Within PET-OMat-S (machine-learned potential), tetragonal WSi2 (space group I4/mmm) (-2.25% biaxial strain in the (100) plane, other dimensions held) (remark: without LO-TO splitting) is found to have a highest Γ-point phonon frequency of 473 cm-1. Experimentally, WSi2 (I4/mmm) has a highest zone-centre phonon of 450 cm⁻¹ (film, Raman scattering).

Within PBEsol+D3(BJ), rhombohedral InBPSb (space group R3m) (remark: without LO-TO splitting) is found to have a highest Γ-point phonon frequency of 702 cm-1.

Within PET-MAD-S 1.6 (machine-learned potential), Nb4CP3 (space group P3m1) (remark: without LO-TO splitting) is found to have a highest Γ-point phonon frequency of 582 cm-1.

Within Buckingham (force field), rutile titanium dioxide (space group P4_2/mnm) (ε_biax = +1.5% in the (001) plane, all other strains zero) (remark: without LO-TO splitting) is found to have a highest Γ-point phonon frequency of 817 cm-1. Experimentally, unstrained TiO2 (rutile, P42/mnm) has a highest zone-centre phonon of 826 cm⁻¹ (B2g, highest Raman-active mode).

Within CHGNet 0.3.0+D3(BJ) (machine-learned potential), hexagonal indium monosulfide (space group P-6m2) (remark: without LO-TO splitting) is found to have a highest Γ-point phonon frequency of 232 cm-1. Measurements on InS (Pnnm) find a highest zone-centre phonon of 317.6 cm⁻¹ (single crystal, 300 K, Raman scattering).

tetragonal AgAu2Sb2 (space group I4/mmm) was studied in PET-MAD-S 1.6 (machine-learned potential) (remark: without LO-TO splitting), where its highest Γ-point phonon frequency equals 159 cm-1.

trigonal ordered HgS0.75Te0.25 (space group P3m1) was studied in r2SCAN+D3(BJ) (remark: without LO-TO splitting), where its highest Γ-point phonon frequency equals 277 cm-1.

Within r2SCAN+D3(BJ), W2Mo2S5Se3 (space group P3m1) (+1.2% biaxial strain in the (0001) plane) (remark: without LO-TO splitting) is found to have a highest Γ-point phonon frequency of 444 cm-1.

Within DFT-LDA, hexagonal octalithium stannate (space group P6_3cm) (remark: without LO-TO splitting) is found to have a highest Γ-point phonon frequency of 723 cm-1.

rhombohedral NaHP2O6 (space group R32) was studied in MACE-MPA-0 (machine-learned potential) (remark: without LO-TO splitting), where its highest Γ-point phonon frequency equals 1201 cm-1.

Within PET-OMAD-S (machine-learned potential), trigonal ordered Ge0.75Si0.25 (space group P-3m1) (ε_biax = +2% in the (11-20) plane) (remark: without LO-TO splitting) is found to have a highest Γ-point phonon frequency of 376 cm-1.

Sc3InAl2N6 (space group C2) was studied in PET-OMat-S (machine-learned potential) (remark: without LO-TO splitting), where its highest Γ-point phonon frequency equals 649 cm-1.

trigonal Ni3Au2CuSn6 (space group P-3m1) was studied in PET-OMat-S (machine-learned potential) (remark: without LO-TO splitting), where its highest Γ-point phonon frequency equals 242 cm-1.

GaAlAsSb (space group P3m1) was studied in DFT-LDA (remark: without LO-TO splitting), where its highest Γ-point phonon frequency equals 330 cm-1.

cubic CuWO3 (space group Pm-3m) (with the lattice vectors of LiWO3) was studied in PET-OMat-S (machine-learned potential) (remark: without LO-TO splitting), where its highest Γ-point phonon frequency equals 647 cm-1.

Within vdW-DF-cx, zinc-blende GaN (space group F-43m) (remark: without LO-TO splitting) is found to have a highest Γ-point phonon frequency of 533 cm-1. Experiment gives GaN (F-43m) a highest zone-centre phonon of 552 cm⁻¹.

monoclinic GePb3 (space group P2/m) was studied in PET-OMAD-S (machine-learned potential) (remark: without LO-TO splitting), where its highest Γ-point phonon frequency equals 161 cm-1.

Within EAM (force field), TaW (space group Cmmm) (-1.2% biaxial strain in the (100) plane) (remark: without LO-TO splitting) is found to have a highest Γ-point phonon frequency of 203 cm-1.

rhombohedral CuGaSn2O6 (space group R3) was studied in MACE-MPA-0 (machine-learned potential) (remark: without LO-TO splitting), where its highest Γ-point phonon frequency equals 568 cm-1.

trigonal CaMg2Bi2 (space group P-3m1) (-1.5% uniaxial strain parallel to [0001]) was studied in r²SCAN (remark: without LO-TO splitting), where its highest Γ-point phonon frequency equals 244 cm-1.

rhombohedral ZnPtF6 (space group R-3) was studied in GGA-PBE (remark: without LO-TO splitting), where its highest Γ-point phonon frequency equals 583 cm-1.

Within PET-OMAD-S (machine-learned potential), tetragonal WSeO6 (space group P4/mmm) (remark: without LO-TO splitting) is found to have a highest Γ-point phonon frequency of 784 cm-1.

Within PET-MAD-S 1.6 (machine-learned potential), a 2D sheet of cadmium bromide (with the lattice vectors of CdCl2) (remark: without LO-TO splitting) is found to have a highest Γ-point phonon frequency of 188 cm-1.

BaPbGe2O6 (space group P4/mmm) was studied in SevenNet-0 (machine-learned potential) (remark: without LO-TO splitting), where its highest Γ-point phonon frequency equals 591 cm-1.

trigonal Al3As2Sb (space group P3m1) (ε_biax = +1.5% in the (10-10) plane) was studied in GGA-PBEsol (remark: without LO-TO splitting), where its highest Γ-point phonon frequency equals 357 cm-1.

Within PET-MAD-S 1.6+D3(BJ) (machine-learned potential), InGaS2 (space group Pm) (remark: without LO-TO splitting) is found to have a highest Γ-point phonon frequency of 352 cm-1.

Within SevenNet-l3i5+D3(BJ) (machine-learned potential), SrCaZr2O6 (space group P4/mmm) (remark: without LO-TO splitting) is found to have a highest Γ-point phonon frequency of 838 cm-1.

Within GGA-PBEsol, trigonal MoSnSi (space group P3_212) (remark: without LO-TO splitting) is found to have a highest Γ-point phonon frequency of 334 cm-1.

YInGa2N4 (space group Cm) was studied in PET-OMAD-S (machine-learned potential) (remark: without LO-TO splitting), where its highest Γ-point phonon frequency equals 613 cm-1.

Co5Pd3 (space group C2/m) was studied in MEAM (force field) (remark: without LO-TO splitting), where its highest Γ-point phonon frequency equals 339 cm-1.

Within GGA-PBE, NdS (space group Fm-3m) (+2.4% uniaxial strain along [001], other dimensions held) (remark: without LO-TO splitting) is found to have a highest Γ-point phonon frequency of 240 cm-1.

tetragonal ordered ZnSe0.4Te0.6 (space group I-4m2) was studied in PET-OMAD-S+D3(BJ) (machine-learned potential) (remark: without LO-TO splitting), where its highest Γ-point phonon frequency equals 228 cm-1.